1. Pu2B3C2 (No. 65): r²SCAN degree of elongation of the equilibrium particle shape 1.73, equilibrium crystal shape (ECS) flatness 1.08, fractional area of the dominant set of symmetry-equivalent faces on the Wulff polyhedron 73 %, mean specific surface energy of the Wulff polyhedron 1.37 J m-2, 5 nm particle formation energy -0.302 eV/atom
2. Sc2PtSi (Amm2): LDA net magnetization 0.00 μB/atom
3. LaRhGe2 (No. 63), neutral vacant La site (VLa), in the lanthanum-rich limit: r²SCAN defect formation enthalpy ΔHf 4.86 eV
4. Hf5Si4 (No. 92), Zn in an interstitial position (Zn_i): r²SCAN binding energy of a single interstitial Zn atom -2.73 eV, voltage on addition of one Zn atom -1.37 V, volume occupied by a single inserted Zn atom 17.7 Å³, total magnetic moment of the cell with one extra Zn atom relative to the pristine cell 0.00 μ_B
5. Lu2MgNi9 (No. 160), (11-20)-oriented surface: r²SCAN workfunction 4.10 eV
6. Ti3Zn2O (No. 213): PBEsol mass density 6.28 g/cm^3, E_hull (compound itself excluded from the hull) -12 meV atom⁻¹, DOS at EF 0.92 per eV per atom
7. Mn2FeGeN (P4/mmm): r²SCAN E_form -0.26 eV/atom
8. LiRhTe2 (No. 164): r2SCAN+rVV10 shear modulus μ 32 GPa, E 79 GPa
9. MnFeGa2 (No. 139): r²SCAN mass density 7.71 g/cm^3, E_hull (compound itself excluded from the hull) 10 meV atom⁻¹, cohesive energy Ec 3.56 eV/atom, DOS at EF 0.52 per eV per atom
10. Mg2Pt (I4/mcm): r²SCAN E_form -0.74 eV/atom; vs observed: formation enthalpy -195.6 kJ/mol, or -0.6758 eV/atom (powder, 298 K, solution calorimetry in tin)
11. RhGe63 (No. 215): r²SCAN net magnetization 0.00 μB/atom
12. NaAcS2 (No. 166), (10-14)-oriented surface: r²SCAN specific surface energy 0.44 J m-2